First-principles data

We ran r2SCAN+rVV10 on the (11-20) surface of ZnInSbSe (space group R3m) and found that its E_vac − E_VBM is 4.86 eV.

We ran r2SCAN+rVV10 on tetragonal Sr₃Al₂O₆ (tristrontium aluminate) (space group I4/mmm, No. 139) and found that its bulk modulus B is 138 GPa.

When interstitial Be in HgCd3S4 (space group P-43m) is calculated with r2SCAN+rVV10, against HSE06's band edges, the EC − ED is 0.28 eV and the depth of the deepest CTL from the closest band edge is 0.28 eV.

We ran r2SCAN on orthorhombic Cd₂SiO₄ (cadmium orthosilicate) (space group Pnma, No. 62) and found that its mass density is 4.85 g/cm^3, its ΔE vs. competing phases is 47 meV atom⁻¹ and its cohesive energy is 4.62 eV/atom.

When cubic BaZrO3 (space group Pm-3m) is calculated with r2SCAN, the STH level depth is 1.35 eV and the self-trapping energy for holes is 0.35 eV.

When the (010) facet of orthorhombic CuIrO₄ (copper iridium oxide) (space group Cmmm, No. 65) is calculated with r2SCAN, the H adsorption energy (r2SCAN) is -1.88 eV, the S adsorption energy (r2SCAN) is 0.20 eV and the difference in adsorption energies (H minus S) at the r²SCAN level is -2.08 eV.

When tetragonal Ag₂HgSnTe₄ (silver mercury tin telluride) (space group I4̄2m, No. 121) (face: (1 0 2)) is calculated with r2SCAN+rVV10, the E_surf of the energetically most favourable (102) termination is 0.38 J/m².

We ran r2SCAN on Neᵢ in cubic Sc₃GaN (scandium gallium nitride) (space group Pm3̄m, No. 221) and found that its binding energy (BE) of one additional Ne atom is -4.05 eV, its ΔV on adding one Ne atom is 11.3 Å^3 and its Ne-induced change in net cell magnetic moment (one atom added) is 0.00 Bohr magnetons.

When monoclinic Bi₂Te₂O₅(TeO₃)₂ (space group P2₁/c, No. 14) is calculated with r2SCAN, the depth of the electron polaron state below the conduction band minimum is 2.82 eV, the stabilization energy due to electron self-trapping is 0.90 eV and the EST (electron localised on a metal or metalloid) is 0.90 eV.

We ran r2SCANh on tetragonal Mg₈Hg₇CdZn₁₆S₃₂ (space group P4̄2m, No. 111) and found that its formation enthalpy is -1.00 eV/atom.

When the (102) facet of tetragonal Ru₃Si (ruthenium silicide) (space group P4/mmm, No. 123) is calculated with r2SCAN, the r2SCAN-calculated energy of nondissociative adsorption of H₂O is -0.49 eV.

We ran G0W0@r2SCAN on Ga4GeC4 (space group P63mc) and found that its calculated electronic energy gap Eg in the G0W0 approximation is 1.58 eV.

We ran r2SCAN+rVV10 on monoclinic B₄C (tetraboron carbide) (space group Cm, No. 8) and found that its shear modulus G is 212 GPa and its elastic modulus is 494 GPa. Experiment gives B4C (R-3m) a shear modulus of 193 GPa (polycrystal, 295 K, ultrasonic pulse-echo overlap) and a Young's modulus of 440 GPa (ceramic, sintered).

We ran r2SCAN on Znᵢ in Hf₂AlN MAX phase (space group P6₃/mmc, No. 194) and found that its binding energy (BE) of one additional Zn atom is -0.18 eV, its insertion voltage for a single Zn atom is -0.09 V, its ΔV on adding one Zn atom is 7.9 Å^3 and its Zn-induced change in net cell magnetic moment (one atom added) is 0.00 Bohr magnetons.

We ran r2SCAN+rVV10 on tetragonal Tl₂CdSnTe₄ (thallium cadmium tin telluride) (space group I4̄2m, No. 121) and found that its bulk modulus B is 27 GPa.

When orthorhombic sodium manganese(III) oxide is calculated with r2SCAN+U, the mass density is 4.23 g/cm^3 and the ΔE vs. competing phases is -65 meV atom⁻¹. As measured, NaMnO2 (Pmmn) has a density of 4.2 g/cm³ (β).

When cubic Cu₂HfSn intermetallic (space group Fm3̄m, No. 225) is calculated with r2SCAN, the shear modulus G is 32 GPa and the elastic modulus is 90 GPa.

We ran r2SCAN on the (101) surface of OsS2 (space group Pnnm) and found that its surface energy is 1.27 J/m².

When the (001) surface of Sm2CoGa8 (space group P4/mmm) is calculated with r2SCAN, the r2SCAN-calculated energy of nondissociative adsorption of CH₄ is -0.15 eV.

We ran r2SCAN on tetragonal Ti₂Zn₂Al intermetallic (space group I4/mmm, No. 139) and found that its shear modulus G is 64 GPa and its elastic modulus is 162 GPa.

When trigonal SrBiSbO₆ (space group P312, No. 149) is calculated with HSE06, the calculated bandgap energy is 3.31 eV.

We ran RPBE on trigonal Ag₇Au₂ intermetallic (space group P3̄1m, No. 162) and found that its Ead of O using RPBE is 2.172 eV, its RPBE adsorption energy of OOH is 4.12 eV and its RPBE adsorption energy difference ΔE_O − ΔE_OOH is -1.95 eV.

When orthorhombic Y₃Cu₂Ga₃ intermetallic (space group Cmcm, No. 63) is calculated with r2SCAN, the mass density is 6.24 g/cm^3, the ΔE vs. competing phases is 17 meV atom⁻¹, the cohesive energy is 4.19 eV/atom and the Fermi-level density of states is 0.52 per eV per atom.

We ran r2SCAN+rVV10 on the (001) facet of monoclinic Sc₂GeTe₄ (space group C2/m, No. 12) and found that its surface energy is 0.39 J/m².